HSE06 run on Ag1 Ga1 Te3 Zn1 (Cm) finished: calculated minimum direct band gap = 0.91 eV, theoretical density = 5.72 g/cc, decomposition energy ΔE_d (compound minus competing phases) = 17 meV per atom
r2SCAN run on Cr1 Mo1 O4 (Cmmm) finished: calculated minimum direct band gap = 0.85 eV
HSE06 run on Cl6 K3 Tb1 (P2₁/c) (remark: 4f levels left out) finished: calculated minimum direct band gap = 6.87 eV
HSE06 run on Cd1 Cu2 Ga2 S8 Zn3 (P1) finished: calculated minimum direct band gap = 2.50 eV
HSE06 run on Mo1 O7 Te2 (P2₁/c) finished: calculated minimum direct band gap = 4.06 eV, calculated E_g^SOC = 3.96 eV
HSE06 run on Ag1 Cd3 Cl8 (C2/m) finished: calculated minimum direct band gap = 1.12 eV, calculated E_g^SOC = 1.02 eV
r2SCAN run on O6 Sc1 Y3 (Ia3̄) finished: calculated minimum direct band gap = 4.33 eV
HSE06 run on Bi2OF4 (C2/c) finished: calculated minimum direct band gap = 5.80 eV
HSE06 run on In2 Te4 Zn1 (I4̄) finished: calculated minimum direct band gap = 1.71 eV, calculated E_g^SOC = 1.41 eV, theoretical density = 5.55 g/cc, decomposition energy ΔE_d (compound minus competing phases) = -16 meV per atom [measured: smallest direct gap 1.87 eV (reflectivity), band gap 1.4 eV (roughly, a direct gap, at an unstated temperature, by optical absorption), density 5.83 g/cm³ (defect chalcopyrite)]
HSE06 run on Ga2 Mg2 S1 Se4 (P3̄m1) finished: calculated minimum direct band gap = 1.55 eV
HSE06 run on Ba2 Ir3 O8 (C2/m) finished: calculated minimum direct band gap = 1.39 eV
HSE06 run on Ag2 Hg1 Se4 Si1 (I4̄2m) finished: calculated minimum direct band gap = 0.99 eV, theoretical density = 6.07 g/cc, decomposition energy ΔE_d (compound minus competing phases) = 5 meV per atom
HSE06 run on Ca1 Sb2 Te4 (R3̄m) finished: calculated minimum direct band gap = 1.05 eV
r²SCANh run on As4 Cd1 In2 Sn1 (I4̄2m) finished: calculated minimum direct band gap = 0.44 eV, theoretical density = 5.60 g/cc, decomposition energy ΔE_d (compound minus competing phases) = 1 meV per atom
HSE06 run on LuCuS2 (P63/mmc) finished: calculated minimum direct band gap = 3.58 eV
HSE06 run on Na3 Nb4 O12 (P1) finished: calculated minimum direct band gap = 1.87 eV